Sn₃Pb₃Se₂Te₄ (C2/m, #12)
functional: mBJ
calculated Eg^dir: 0.529 eV

MgCdTe₂ (magnesium cadmium telluride) (P-4m2, #115)
functional: WC+SOC
calculated Eg^dir: 1.033 eV

B₅P₂AsBi₂ (C2, #5)
functional: HSE06
calculated Eg^dir: 2.091 eV

MgZn₄O₅ (magnesium zinc oxide) (C2/m, #12)
functional: r2SCAN+D3(BJ)
calculated Eg^dir: 2.411 eV
experiment: Zn0.8Mg0.2O (alloy, Fm-3m): smallest direct gap 4.73 eV (film, abstract says band gap)

K₂Pb₂Se₃ (potassium lead selenide) (C2/m, #12)
functional: PBEsol
calculated Eg^dir: 1.325 eV

Hf3N4 (R-3m)
functional: evGW0@r2SCAN
calculated Eg^dir: 2.269 eV
experiment: Hf3N4 (cubic (c-Hf3N4), I-43d): band gap 1.8 eV

chalcopyrite AlAgSe₂, at 1 GPa
functional: HISS+SOC
calculated Eg^dir: 2.786 eV
experiment: AlAgSe2 (chalcopyrite, I-42d) at ambient pressure: band gap 2.55 eV

TlScF6 (R-3), +3.6% uniaxial strain along [0001], other dimensions held
functional: HSE06
calculated Eg^dir: 6.237 eV

K₂LiGaF₆ (potassium lithium gallium fluoride) (Fm-3m, #225)
functional: DD-r2SCANH
calculated Eg^dir: 12.98 eV

Ge₃Sn₂S₅Se₅ (P3m1, #156)
functional: HSE06+D3(BJ)
calculated Eg^dir: 1.116 eV
hole eff. mass (directional harmonic avg.): 0.482 mₑ

Sr₂OPo (P4/nmm, #129), +4.5% shear strain between [001] and [110]
functional: mBEEF
calculated Eg^dir: 2.361 eV

Pb4Se2STe (Cm), +1% uniaxial strain along [001]
functional: r2SCAN
calculated Eg^dir: 0.806 eV